Experimentally, Li2In2GeS6 (Cc) has a band gap of 3.45 eV. At the LAK level, Li2In2GeS6 (space group #9) (with r2SCAN cell and atomic positions) shows a computed band gap of 2.78 eV. In experiments on NbFeSb (F-43m), the band gap is 0.51 eV (at an unstated temperature, from high-temperature transport measurements). At the HSEsol level, niobium iron antimonide half-Heusler shows a computed band gap of 1.24 eV. Experiment gives ZnCr2Se4 (Fd-3m) a band gap of 1.3 eV (295 K, optical). At the r2SCAN-L level, spinel ZnCr2Se4 shows a computed band gap of 1.08 eV. In the lab, Ag5SbS4 (Cmc21) shows a band gap of 1.62 eV (stephanite, powder, diffuse reflectance spectroscopy). According to HSE06, Ag5SbS4 (space group #36) has a computed band gap of 1.55 eV. According to HSE06, gallium(III) bromide (GaBr3) (space group #14) has a computed band gap of 4.84 eV. In the lab, ZrW2O8 (P213) shows an optical gap of 4.0 eV (at an unstated temperature). At the HISS level, cubic zirconium tungstate (space group #198) (with r2SCAN cell and atomic positions) shows a computed band gap of 5.98 eV. At the r2SCAN0 level, CaFeSi2O6 (space group C2/c) shows a computed band gap of 4.61 eV. Measurements on Tl2Hg3Se4 (C2/c) find an optical gap of 1.57 eV (at an unstated temperature). At the HSEsol level, Tl2Hg3Se4 (space group #15) shows a computed band gap of 1.71 eV. Experimentally, CsB3O5 (P212121) has an optical gap of 7.42 eV (absorption edge). According to G₀W₀@r2SCAN, CsB3O5 (space group P212121) (on the r2SCAN structure) has a computed band gap of 8.83 eV. At the HSE06 with spin-orbit coupling level, Cs2CuNbSe4 (space group #70) (r2SCAN+rVV10 optimized structure) shows a computed band gap of 2.50 eV. In the lab, TbScO3 (Pnma) shows a band gap of 5.61 eV (film, ellipsometry). At the DD-r2SCANH level, perovskite terbium scandate (with r2SCAN cell and atomic positions) (remark: 4f levels left out) shows a computed band gap of 7.28 eV. Measurements on CaTiO3 (Pnma) find a band gap of 3.51 eV (powder, 295 K, UV-vis). At the HSE06+D3 level, cubic calcium titanium oxide (space group #221) shows a computed band gap of 3.48 eV. According to r2SCANh, RbTbSe2 (space group #166) (remark: 4f levels left out) has a computed band gap of 2.83 eV. According to DD-r2SCANH with spin-orbit coupling, enargite-type copper thiophosphate (with r2SCAN cell and atomic positions) has a computed band gap of 2.17 eV. At the r2SCANh level, Tl3CuNb2Se12 (space group #14) (r2SCAN+rVV10 optimized structure) shows a computed band gap of 1.69 eV. At the QSGW with the vertex level, NaInTe2 (space group #140) (r2SCAN+rVV10 optimized structure) shows a computed band gap of 1.73 eV.